crystal & symmetry & system & theory & E$_{form}$ [eV/atom] & measured \\
\hline
Bi$_{2}$Pt$_{2}$Li$_{3}$Na & Amm2, no. 38 & - & r²SCAN & -0.49 & - \\
Mn$_{2}$CaO$_{5}$ & Cmcm, no. 63 & - & r²SCAN+U & -2.24 & - \\
TlSbSe$_{2}$ & P$\bar{1}$, no. 2 & - & r²SCAN+rVV10 & -0.38 & - \\
CaUO$_{4}$ (calcium uranate) & Cmmm, no. 65 & no spin & r²SCAN & -3.41 & CaUO4 (R-3m): formation enthalpy -2002 kJ/mol, or -3.458 eV/atom \\
Hf$_{3}$Mg$_{2}$SrN$_{6}$ & C2/m, no. 12 & - & r²SCAN & -1.55 & - \\
Pd$_{2}$LuGe & Pnma, no. 62 & - & r²SCAN & -0.91 & - \\
Cs2Sr9Te9 & I4/mmm & no spin & r²SCAN+rVV10 & -1.80 & - \\
NOBr$_{3}$ & P2$_{1}$/m, no. 11 & - & r²SCAN+D4 & 0.05 & - \\